crystal	space group	case	theory	volume per atom [Å³/atom]	lab value
strontium metaniobate	C2/m	-	MACE-MPA-0 (machine-learned potential)	15.3	SrNb2O6 (P21/c): volume 13.18 Å³/atom (diffraction)
YZnSn2	P4/nmm	biaxial ε∥ = -1%, (001) plane	DFT (PBEsol)	22.2	-
TaNiIr2	I-4m2	-	MACE-MPA-0 (machine-learned potential)	14.3	-
LaGa3	Pmmn	-	DFT (PBEsol)	20.9	-
thortveitite-type cadmium pyrovanadate	-	-	DFT (PBEsol)	14.0	Cd2V2O7 (P-1): volume 12.79 Å³/atom (296 K, diffraction)
Ag2HgGeSe3Te	Cm	-	DFT-LDA	26.4	-
Ru3As7P5	P1	-	SevenNet-l3i5 (machine-learned potential)	17.8	-
BaLuIn2	P4/mmm	-	PET-OMAD-S (machine-learned potential)	29.6	-
BaLaZr2O6	P4/mmm	-	r2SCAN meta-GGA	14.6	-
dhcp palladium	-	-	optB88-vdW	15.5	Pd (Fm-3m): volume 14.75 Å³/atom (diffraction)
lithium peroxide	P42/mnm	uniaxial strain ε = +1.6% along [100]	BLYP	10.2	unstrained LiO (P63/mmc): volume 8.47 Å³/atom (diffraction)
Cs2YbCl4	I4/mmm	-	DFT-LDA	32.2	-
zinc sulfide	P63mc	uniaxial strain ε = +0.5% along [1-100]	r2SCAN meta-GGA	19.6	unstrained ZnS (16-layer polytype, P63mc): volume 19.78 Å³/atom (diffraction)
ScRh2CuB	P4/mmm	-	HSE06 hybrid DFT	13.4	-
InGa2AlAs4	Pmm2	biaxial ε∥ = +0.8%, (100) plane	SOGGA	24.1	-
PdP2S6	Pmna	-	HSE06 hybrid DFT	23.2	-